First-principles data

(0 0 1)-oriented cubic AuSnSb surface [P213], 13.3 Å thick by WC -> workfunction 4.36 eV
SbBO3, 2D slab by HISS -> EA 1.52 eV
corundum-type vanadium sesquioxide by PET-OMat-S (machine-learned potential) -> atomic volume 10.7 A^3/atom; vs lab value: volume 9.86 Å³/atom (diffraction)
orthorhombic Pd2InPb3 [Fmm2] by MACE-MPA-0 (machine-learned potential) -> polycrystalline transverse sound velocity 1.265 km s⁻¹, ΘD (elastic) 148.1 K
In4N2PSb [Amm2], As substituting for Sb, 1 in 4 by HSE -> DOS near EF (about ±0.4 eV) 0.084 states/eV per atom
tetragonal calcium hydride iodide [P4/nmm], 2D slab, 2 ML by HSE06+D3 -> theoretical energy band gap 4.70 eV
stannite copper cadmium tin selenide [I-42m], palladium incorporated on the copper sublattice (Pd_Cu), with 25% palladium by r²SCAN -> theoretical widest DOS gap near the Fermi level EF 0.586 eV, theoretical energy separation between the highest filled and lowest empty states 0.000 eV; vs lab value: undoped Cu2CdSnSe4 (I-42m): band gap 0.89 eV
monoclinic Al3B5N5P3 [Cm], neutral aluminum monovacancy (V_Al) (site 3 of 3), 32-atom host supercell, chemical potentials taken from the elemental phases by r2SCAN+D3(BJ)-ATM -> E_form 5.69 eV